First-principles data

Formula, Symmetry, System, Theory, Result, measured
Fe3 Mn1 Si4, "R3, rhombohedral", -, PBEsol, D_calc 6.45 g/cm3; signed distance to the hull of all other phases (positive above) 7 meV atom⁻¹; D(EF) 0.70 per eV per atom, -
MgCrO4 (magnesium chromate(VI)), "Cmcm, orthorhombic", -, r2SCAN+rVV10, mean atomic volume 12 Å³ per atom, volume 11.78 Å³/atom (diffraction)
chalcopyrite CuBSe2, -, -, r2SCAN+rVV10, formation energy per atom -0.2 eV/atom, -
full-Heusler Rh2NiSn, -, (110) face, r²SCAN, surface energy γ 1.6 J m-2, -
O7 Pa2 Pb2, "P1, triclinic", -, an optimally tuned hybrid with spin-orbit coupling, calculated electronic band gap 3.4 eV, -
rhombohedral samarium oxide fluoride, -, -, r²SCAN, energy of the self-trapped hole level above the valence band maximum 2.28 eV; hole self-trapping energy 0.76 eV; activation energy for hole hopping 0.128 eV, -
Ga2 O8 V3, "P63mc, hexagonal", -, r²SCAN, formation energy per atom -2.4 eV/atom, -
Ba1 Ca1 Si1, "Pnma, orthorhombic", -, HSE06, calculated electronic band gap 0.6 eV, -
P4 Si1 Sn1 Zn2, "I-4, tetragonal", -, r²SCAN, mean atomic volume 21 Å³ per atom, -
Cu3 Ni4 Si1, "I4/mmm, tetragonal", -, r²SCAN, formation energy per atom -0.2 eV/atom, -
La1 Sb1 Sc1, "I4/mmm, tetragonal", -, r²SCAN, magnetic moment 0.6 μ_B/atom, -
Co1 Cu1 Sn2 Zr2, "I-42d, tetragonal", -, r²SCAN, D_calc 7.76 g/cm3; signed distance to the hull of all other phases (positive above) -81 meV atom⁻¹; E_coh per atom 4.95 eV/atom, -
Fe5 Li5 Ni2 O12, "C2, monoclinic", -, r2SCAN+U, shear elastic modulus 88 GPa; elastic modulus 221 GPa, -
Ge3 Hf3 Ni1, "C2/m, monoclinic", -, r²SCAN, formation energy per atom -0.7 eV/atom, -
BiNiO(AsO4), P-1, -, r2SCAN+U, formation energy per atom -1.5 eV/atom, -
Ba5 I2 Tl2, "Cmce, orthorhombic", -, HSE06 with spin-orbit coupling, calculated electronic band gap 0.1 eV, -
Ga1 La3 O6, "Cmc21, orthorhombic", -, HSE06, "calculated smallest direct band-gap energy Eg,dir 5.65 eV; D_calc 6.15 g/cm3; signed distance to the hull of all other phases (positive above) 2 meV atom⁻¹", -
Hg5SeS4, P3m1, (11-20) surface, r2SCAN+rVV10, VBM depth below vacuum 5.5 eV, -
Bi7 Ca1 H1 O24 Ti6, "P1, triclinic", no spin, r²SCAN, formation energy per atom -2.4 eV/atom, -
Er1 Fe9 Ti2, "R-3m, rhombohedral", (10-17) face, r²SCAN, surface energy γ 2.4 J m-2, -
Nb2CAs MAX phase, -, -, r2SCAN+rVV10, D_calc 7.93 g/cm3; signed distance to the hull of all other phases (positive above) -7 meV atom⁻¹; E_coh per atom 6.86 eV/atom; D(EF) 0.33 per eV per atom, density 8.05 g/cm³
Nb1 O4 Sn1, "Cm, monoclinic", -, QSGW with the vertex, fundamental gap from vertex-corrected quasiparticle self-consistent GW 2.75 eV; lowest direct QP bandgap (QSGW incl. vertex correction) 3.18 eV, -
Cd2 Li2 O3, "C2/m, monoclinic", -, r²SCAN, D_calc 5.74 g/cm3; signed distance to the hull of all other phases (positive above) 53 meV atom⁻¹; E_coh per atom 3.48 eV/atom, -
Si1 Zr8, "I4/mmm, tetragonal", -, r²SCAN, mean atomic volume 22 Å³ per atom, -